First-principles data

AM05 gives body-centered cubic Mg a V/N of 22.4 Å3/atom. Measurements on Mg (P63/mmc) find a volume of 23.79 Å³/atom (diffraction).